HSE06+BSE gives H6 Mg1 Pb1 Sr1 in P3m1 (strained +2.4% in shear between [0001] and [1-100]) a 589 nm reflectivity of 25.85 % and a refractive index at 589 nm of 3.069. PBEsol+D3(BJ) predicts that Cd1 K1 O2 Rb1 in I4mm ((001) in-plane biaxial strain of -1.5%) has a hole effective mass (harmonic mean over directions) of 1.733 m_e, a total energy per atom referenced to zero strain of 1.480 meV/atom and an average of the two in-plane principal stresses (tension taken as positive) of -0.781 GPa. rigid-ion Morse (force field) gives α-SrSiO3 in C2/c a volume of 15 Å³ per atom. Experimentally, SrSiO3 (C2/c) has a volume of 14.87 Å³/atom (293 K, diffraction). HSE06 predicts that Ag1 F6 Rb2 Tl1 in C2/m (uniaxially strained by -2% along [100]) has a volume of 19 Å³ per atom.